Simulation summary

crystal & space group & system & measured & theory & remark & result \\
\hline
monoclinic GeSiO₄ & P2₁/c, no. 14 & neutral missing Ge atom, 36-atom cell & - & WC & doubtful: the moment doesn't fit the electron count, so bands are partly filled on this k-mesh & calculated largest energy gap near the Fermi level 2.919 eV; calculated ε(lowest unoccupied) − ε(highest occupied) 0.000 eV \\
monoclinic SnGe₂SiO₈ & P2/m, no. 10 & neutral missing Si atom, 48-atom cell & - & DFT (PBEsol) & doubtful: the moment doesn't fit the electron count, so bands are partly filled on this k-mesh & calculated largest energy gap near the Fermi level 1.624 eV; calculated ε(lowest unoccupied) − ε(highest occupied) 0.000 eV \\
tetragonal KSb₄F₁₃ & I-4, no. 82 & - & - & HSE06 hybrid DFT & - & calculated largest energy gap near the Fermi level 6.139 eV; calculated ε(lowest unoccupied) − ε(highest occupied) 6.139 eV \\
monoclinic Li₈TeSe₃O₁₆ & P2, no. 3 & neutral missing Li atom (site 5 of 5), 28-atom cell & - & RS-DDH & doubtful: the cell, or its vacuum, may be too small for this result & calculated largest energy gap near the Fermi level 3.966 eV; calculated ε(lowest unoccupied) − ε(highest occupied) 3.966 eV; highest spin moment of any atom 0.447 μ_B \\
MgCdZn4Te6 & P1 & neutral Zn vacancy (site 4 of 4), 36-atom cell & - & HSE06 hybrid DFT & - & calculated largest energy gap near the Fermi level 2.065 eV; calculated ε(lowest unoccupied) − ε(highest occupied) 0.000 eV \\
trigonal Sn₄PtS₉Se & P3m1, no. 156 & neutral missing Sn atom (site 3 of 4), 45-atom cell & - & HSE06+D3(BJ) & - & calculated largest energy gap near the Fermi level 0.884 eV; calculated ε(lowest unoccupied) − ε(highest occupied) 0.884 eV \\
orthorhombic AgCuIn₂Sn₂S₈ & Imm2, no. 44 & - & - & DFT (PBEsol) & - & calculated largest energy gap near the Fermi level 0.484 eV; calculated ε(lowest unoccupied) − ε(highest occupied) 0.484 eV \\
orthorhombic Zn₃V₂O₈ & Cmce, no. 64 & Hf substituting for vanadium, 1 in 4 & undoped Zn3V2O8 (Cmce): band gap 2.96 eV (powder, UV-vis absorption edge with integrating sphere) & TM & doubtful: the moment doesn't fit the electron count, so bands are partly filled on this k-mesh & calculated largest energy gap near the Fermi level 2.828 eV; calculated ε(lowest unoccupied) − ε(highest occupied) 0.000 eV \\
orthorhombic BaMg₂S₃ & Immm, no. 71 & Se substituting for S (6-fold site), 1 in 27 & - & HSE06 hybrid DFT & - & calculated largest energy gap near the Fermi level 2.893 eV; calculated ε(lowest unoccupied) − ε(highest occupied) 2.893 eV \\
tetragonal RbAuC₂ & P4/mmm, no. 123 & Na substituting for Rb, 1 in 8 & - & HSE06 hybrid DFT & - & calculated largest energy gap near the Fermi level 2.950 eV; calculated ε(lowest unoccupied) − ε(highest occupied) 2.950 eV \\
orthorhombic TaCl₃Br & Immm, no. 71 & neutral missing Br atom, 30-atom cell & - & PBE0 & doubtful & calculated largest energy gap near the Fermi level 1.855 eV \\
orthorhombic B₄PAs₂Sb & Pmm2, no. 25 & - & - & TPSS & - & calculated largest energy gap near the Fermi level 0.562 eV; calculated ε(lowest unoccupied) − ε(highest occupied) 0.562 eV \\